* triclinic Br2GaI in No. 2, under 2 GPa pressure: r²SCAN+D3(BJ) volume 30.9 Å³ per atom
* tetragonal CRh2RuY in No. 123: PET-OMat-S (machine-learned potential) formation energy -0.42 eV per atom
* MoPt2 in Immm, -1% uniaxial strain along [010]: OFR2 calculated band gap 0.00 eV
* monoclinic ordered Rb0.5K0.5O in No. 15, uniaxial strain ∥ [001]: +1.5%: HSE06 lattice constant a 6.909 Å, lattice constant b 7.152 Å, lattice constant c 6.789 Å, density 3.107 g/cm³, mean distance to the nearest neighbour 2.108 Å, shortest distance from K to its first shell of neighbours 2.693 Å
* trigonal BrKO6Pd in No. 149: LDA elastic constant C33 62.73 GPa, elastic constant C44 19.98 GPa, Poisson's ratio (Hill average) 0.292, longitudinal speed of sound in a polycrystal 5.122 km/s, transverse speed of sound in a polycrystal 2.776 km/s, elastic Debye temperature 385.3 K
* ZnCu3O4 in Pmm2: r²SCAN net magnetic moment 0.29 μB per atom
* tetragonal BaLi2Y in No. 123: r²SCAN volume 33.3 Å³ per atom
* InB2P3 in P3m1: r²SCAN density of states within about 0.2 eV of the Fermi level 0.197 states/eV per atom
* trigonal C2HfNb3P2 in No. 156: PET-MAD-S 1.6 (machine-learned potential) formation energy -1.02 eV per atom
* monoclinic Cu2NaPSSe3 in No. 8: PET-OMAD-S (machine-learned potential) formation energy -0.37 eV per atom
* tetragonal LuSbSe in No. 139: optB88-vdW formation energy -1.16 eV per atom
* diamond-cubic Ge, under 2 GPa pressure: r²SCAN+D3(BJ) calculated band gap 0.56 eV
* hexagonal AuZn in No. 187: HSE06 (remark: without LO-TO splitting) highest zone-center phonon frequency 149 cm⁻¹
* hexagonal CFO3RbSr in No. 187: r²SCAN density 3.589 g/cm³, mean distance to the nearest neighbour 1.851 Å, lattice constant a 5.298 Å, lattice constant c 4.799 Å, mean distance from the Rb site to its 9 nearest neighbours 3.005 Å [expt.: a = 5.3, c = 4.79 Å (293 K, diffraction)]
* trigonal Al2Mg2S2Se3 in No. 164: HSE06+D3 (remark: without LO-TO splitting) highest zone-center phonon frequency 583 cm⁻¹
* trigonal Hf3S3SeTe2 in No. 157: r²SCAN+D3(BJ) lattice constant a 6.516 Å, lattice constant c 6.328 Å, density 6.893 g/cm³, mean distance to the nearest neighbour 2.630 Å